First-principles data

[DFT-PBEsol] Ir3CoSb4Se4 in R3, no. 146, using the CoIr3Sb4Te4 cell parameters: softest optical mode frequency at q = 0 (negative if unstable) = 88.52 cm⁻¹
[DFT-PBEsol] SnCaO3 in Cmcm, no. 63, -1% uniaxial deformation along [100]: mean atomic volume = 12 Å^3/atom; vs experiment: unstrained SnCaO3 (Pm-3m): volume 10.97 Å³/atom (diffraction)
[DD-r2SCANH] Ca2SF2 in P-3m1: calculated band-gap energy = 5.9 eV
[DFT-PBEsol] W5AlTa4 in P4/mmm, no. 123: mean atomic volume = 16 Å^3/atom
[DFT-r2SCAN] Zr3Y3Sb5As in Cm, no. 8: average distance from Sb to its 6 nearest neighbors = 3.006 Å, average distance from As to its 6 nearest neighbors = 2.838 Å
[DFT-r2SCAN] GaAlZn3CdNa2O8 in P1, no. 1: calculated lowest direct band-gap energy E_dir = 2.312 eV
[MACE-MPA-0+D3(BJ) (machine-learned potential)] Bi3SbO2Te4 in Cm, no. 8: Voigt–Reuss–Hill shear modulus = 16.85 GPa, Hill-averaged Young's modulus = 44.25 GPa, isotropic Poisson ratio (VRH) = 0.313, aggregate compressional wave velocity VP = 2.849 km s⁻¹, transverse wave speed cT in a polycrystalline solid = 1.487 km s⁻¹, θD^el = 162.9 K
[r2SCAN-L] δ′-NbN: mean atomic volume = 11 Å^3/atom; vs experiment: volume 10.55 Å³/atom (diffraction)
[PET-OMAD-S (machine-learned potential)] Ag5Zr in P-62m, no. 189: bulk modulus K = 120 GPa
[BEEF-vdW] Al2SSe2 in Cc, no. 9: calculated band-gap energy = 2.6 eV
[DFT-r2SCAN] GaPd2Ta in P4/mmm, no. 123 (remark: doubtful): ωp ∥ c = 5.456 eV, ρ × λ parallel to the c axis = 12.14 10⁻¹⁶ Ω m²
[HSEsol] In2Ir3CoZr2 in C222, no. 21, +2% (010) biaxial strain: density of states within about 0.2 eV of the Fermi energy = 0.206 states/eV per atom, ΔE vs. the undeformed cell = 11.97 meV/atom, mean in-plane stress σ∥ (positive = tensile) = 5.773 GPa